Simulation summary

PBE predicts that a sheet of VSnS4 (+0.75% biaxial strain in its plane) has a net spin moment of 0.13 Bohr magnetons per atom.
PET-OMAD-S+D3(BJ) (machine-learned potential) gives tin diselenide (Ibam) (+0.5% uniaxial strain along [100]) a V/N of 28.3 Å3/atom. In experiments on unstrained SnSe2 (P-3m1), the volume is 25.64 Å³/atom (diffraction).
PBE predicts that BaHgO<sub>2</sub> (R-3m) (+1.6% uniaxial strain along [1-100]) (remark: doubtful) has a harmonic mean of the directional hole effective masses of 1.348 mₑ.
HSE06 gives ZrTiS4 (P-3m1) (-1.2% biaxial strain in the (0001) plane) (remark: doubtful: the step to a band edge, which was taken from another method's bands, may not hold here) a calculated E<sub>g</sub>^dir of 1.121 eV.
PBE gives Fe<sub>3</sub>TeO<sub>6</sub> (R3) a net spin moment of 0.42 Bohr magnetons per atom.
GFN1-xTB (tight binding) gives SnGe (F-43m) a V/N of 28.3 Å3/atom.
vdW-DF-cx predicts that tungsten trioxide (Cmcm) (+1.6% biaxial strain in the (010) plane) has an average electron effective mass of 0.32 mₑ. In experiments on unstrained WO3 (P21/c), the electron mass is 0.9 m_e (298 K, approximate value).
PET-OMat-S+D3(BJ) (machine-learned potential) predicts that AlBNP (P-6m2) (+1.5% biaxial strain in the (0001) plane) has a V/N of 14.6 Å3/atom.